Calculated properties

Within LDA, InAlAsSb in Pmm2 (remark: doubtful: the gap is so narrow that the bands may be crossed or inverted) is found to have a theoretical minimum direct band gap of 0.070 eV.

Within HSE06, In$_3$Ga$_2$Al$_2$N$_7$ in I-4m2 is found to have a theoretical band gap of 1.86 eV.

AlB3N4 in P-4m2 (at 12 GPa) was studied in BLYP, where its mean atomic volume equals 6.9 Å^3/atom.

Within r²SCAN, CdHgZn$_3$S$_5$ in Imm2 is found to have a mean atomic volume of 21.8 Å^3/atom.

Within MACE-MPA-0 (machine-learned potential), Hg4ZnSe4Te in Imm2 is found to have a compression modulus of 41 GPa.

Within revTPSS, CaHfNbIr2 in I-4m2 (on the lattice of CaTiNbIr2) is found to have an average DOS within approximately ±0.2 eV of the Fermi level of 0.533 states/eV per atom.

Within GGA-PBEsol, Ag2HgSiS2Se2 in Fmm2 is found to have a mean atomic volume of 23.4 Å^3/atom.

V3As in Pm-3n (on the lattice of V3P) was studied in r²SCAN, where its lowest Γ-point phonon frequency excluding acoustic modes (imaginary reported as negative) equals 175.8 cm-1.

Zn$_3$CdSe$_4$ in P-43m was studied in r²SCAN, where its mean atomic volume equals 24.2 Å^3/atom.

Within rVV10, cubic perovskite SrFeO3 in Pm-3m (+1.5% biaxial strain in the (110) plane) is found to have a magnetic moment of 0.69 μB per atom. Experiment gives unstrained SrFeO3 (Pm-3m) a saturation moment per atom of 0.7 μB (in a saturating field, 4 K, pulsed-field magnetization along [111]).

Within r²SCAN, Y$_2$Ag$_3$AuIn$_2$ in P-4m2 is found to have an average DOS within approximately ±0.4 eV of the Fermi level of 0.347 states/eV per atom, a maximum zone-centre vibrational frequency of the computational cell of 171.7 cm-1 and an YAg$_2$In–YAu$_2$In mixing energy (Fm-3m endmembers as reference) of -6.540 meV atom⁻¹.

Cs2MgH4 in I4/mmm was studied in r²SCAN, where its a-axis lattice constant equals 4.292 Å, its lattice constant c equals 14.85 Å, its density equals 3.571 g/cm^3, its average nearest-neighbour interatomic distance equals 2.313 Å, its min. Mg–1NN distance equals 1.938 Å and its maximum first-shell bond length around magnesium equals 2.146 Å. As measured, Cs2MgH4 (I4/mmm) has a = 4.326, c = 14.76 Å (X-ray and neutron powder diffraction at ambient conditions).

Y2LuAlO in P4/mmm was studied in MACE-MPA-0 (machine-learned potential) (remark: doubtful: the cell and its end members may not have kept one structure), where its Y$_3$AlO–Lu$_3$AlO mixing energy (Pm-3m endmembers as reference) equals 2.806 meV atom⁻¹.

SrGa2B2N in I4/mmm (at 5 GPa) was studied in HSE06, where its lowest Γ-point phonon frequency excluding acoustic modes (imaginary reported as negative) equals 116.1 cm-1.

MnRh$_2$Ga in Fm-3m was studied in optB86b-vdW (remark: doubtful: it includes the strain energy of another functional's geometry), where its formation energy per atom equals -0.49 eV per atom.

kesterite Li$_2$CuPS$_4$ was studied in optB88-vdW, where its theoretical minimum direct band gap equals 2.144 eV.

PbGe$_3$C$_2$ in P3m1 (under an applied pressure of 5 GPa) was studied in SOGGA, where its mean atomic volume equals 16.6 Å^3/atom.

L12 VPd$_3$ ((111)-plane biaxial strain: +0.8%) was studied in r²SCAN (remark: not the ground state), where its a-axis lattice constant equals 3.892 Å, its density equals 10.43 g/cm^3, its average nearest-neighbour interatomic distance equals 2.740 Å, its min. Pd–1NN distance equals 2.740 Å, its maximum first-shell bond length around palladium equals 2.763 Å and its strain perpendicular to the (111) plane equals -0.459 %.

Au$_2$GaAlSe$_4$ in I-42m was studied in LDA, where its mean atomic volume equals 23.5 Å^3/atom.

BaCaZnIn in F-43m was studied in PET-OMat-S (machine-learned potential), where its formation energy per atom equals -0.30 eV per atom.

Within WC, Be2SnGeAs4 in I-4 (+2% biaxial strain in the (001) plane, other dimensions held) is found to have a theoretical minimum direct band gap of 0.833 eV.

Ta$_2$GaC in R3m was studied in GGA-PBEsol, where its average DOS within approximately ±0.2 eV of the Fermi level equals 0.344 states/eV per atom and its mean Fermi speed equals 5.521 10⁵ m/s.

Within HSE12s, AgGeSeS2 in C2/m (-1.5% biaxial strain in the (001) plane) is found to have an average DOS within approximately ±0.2 eV of the Fermi level of 0.515 states/eV per atom.

AgGa$_3$As$_2$Te$_2$ in P-4m2 was studied in LDA (remark: without LO-TO splitting), where its highest optical phonon frequency at Γ equals 257 cm-1.

TiBaN2 in P4/nmm, no. 129 was studied in TASK (remark: doubtful), where its average electron effective mass equals 0.32 mₑ.

RhCuAl in P-3m1 was studied in GGA-PBEsol (remark: doubtful: the cell is unstable against strain in DFT), where its stiffness matrix element C11 equals 293.8 GPa, its stiffness matrix element C12 equals 158.5 GPa, its stiffness matrix element C13 equals 104.1 GPa, its stiffness matrix element C33 equals 351.1 GPa and its stiffness matrix element C44 equals 11.30 GPa.

Within r²SCAN, ScTlTe$_2$ in R-3m is found to have a mean atomic volume of 31.9 Å^3/atom.

Rb$_2$I$_2$BrCl$_3$ in R3m was studied in HSE06 (remark: doubtful: it includes the strain energy of another functional's geometry), where its RbIBr$_2$–RbICl$_2$ mixing energy (R-3m endmembers as reference) equals 2.617 meV atom⁻¹.

Within r²SCAN, barium aluminum tantalate in Fm-3m (under an applied pressure of 8 GPa) is found to have a lowest Γ-point phonon frequency excluding acoustic modes (imaginary reported as negative) of 150.3 cm-1, an average high-frequency dielectric constant of 4.339, a n$_{avg}$ (long-wavelength limit, mean over directions) of 2.083 and a birefringence Δn (n$_e$ − n$_o$) of 0.000.

hexagonal tungsten silicide (+1% uniaxial strain parallel to [1-100]) was studied in GGA-PBEsol, where its lowest Γ-point phonon frequency excluding acoustic modes (imaginary reported as negative) equals 153.9 cm-1.

Within PET-OMat-S (machine-learned potential), LuZr$_3$In$_2$ in P-3m1 is found to have a shear modulus (VRH average) of 42.23 GPa, a Hill Young's modulus E$_H$ of 108.6 GPa, a stiffness matrix element C11 of 150.7 GPa, a stiffness matrix element C12 of 75.43 GPa, a stiffness matrix element C13 of 38.46 GPa and a stiffness matrix element C33 of 157.3 GPa.

ZnCd3S4 in P-43m was studied in HSE06, where its theoretical band gap equals 2.15 eV.